crystal & symmetry & case & theory & 589 nm refractive index with excitonic contributions included & lab value \\
\hline
beta-Be3N2 & - & - & HSE06+BSE & 2.215 & - \\
cotunnite HfO2 & - & -1.5% biaxial strain in the (001) plane & HSE06+BSE & 2.346 & unstrained HfO2 (phase not stated): refractive index = 1.95 (infrared) \\
AlB4N5 & #82 & -1.5% uniaxial strain along [001] & HSE06+BSE & 2.169 & - \\
Ga2MgO4 & #62 & +3.38% shear strain between [100] and [010] & HSE06+BSE & 2.020 & unstrained Ga2MgO4 (spinel, Fd-3m): refractive index = 1.88 (single crystal, at 600 nm, ellipsometry) \\
rocksalt CaO & - & - & HSE06+BSE & 1.988 & refractive index = 1.846 (lime, rock-salt, at 530 nm) \\
BaSr4O5 & #87 & - & HSE06+BSE & 1.982 & - \\
Al2MgSe4 & #82 & - & HSE06+BSE & 2.569 & - \\
CaIrO3-type Al2O3 & - & - & G0W0+BSE & 1.770 & Al2O3 (corundum, R-3c): refractive index = 1.768 (at 589.3 nm, birefringent) \\
In2Ca3O6 & #139 & - & HSE06+BSE & 2.104 & - \\
SnMg2SiN4 & #82 & -1.5% biaxial strain in the (001) plane & G0W0+BSE & 2.268 & - \\
YLaO3 & #187 & -1.6% biaxial strain in the (0001) plane & HSE06+BSE & 1.938 & - \\
cubic CdRbCl3 & #221 & - & HSE06+BSE & 1.905 & CdRbCl3 (Pnma): refractive index = 1.694 (powder, at 589 nm, least principal value, grain immersion in white light) \\
MgB2GeN4 & I-42m & - & HSE06+BSE & 2.336 & - \\
Mg8SSe7 & P3m1 & -4.5% biaxial strain in the (0001) plane & G0W0+BSE & 2.301 & - \\
delafossite GaAgO2 & #166 & +2.25% biaxial strain in the (0001) plane & HSE06+BSE & 2.503 & - \\
LuY2La3O9 & #156 & -2.25% biaxial strain in the (10-10) plane & HSE06+BSE & 2.163 & - \\
SnZnNa2Se4 & #121 & at 4 GPa & G0W0+BSE & 2.902 & - \\
wurtzite MgTe & - & -3% uniaxial strain along [11-20] & HSE06+BSE & 2.776 & - \\
La3Ga5SnO14 & P321 & -2% biaxial strain in the (0001) plane & HSE06+BSE & 1.990 & - \\
MgCu2Sr2O2Se2 & #139 & at 8 GPa & HSE06+BSE & 2.673 & - \\
NbSeSH & #160 & -4.5% uniaxial strain along [11-20] & HSE06+BSE & 3.774 & - \\
AlSBr & #156 & - & G0W0+BSE & 2.004 & - \\
TiHfPb2O6 & #139 & - & HSE06+BSE & 2.684 & - \\
AlBN2 & #160 & - & G0W0+BSE & 2.176 & - \\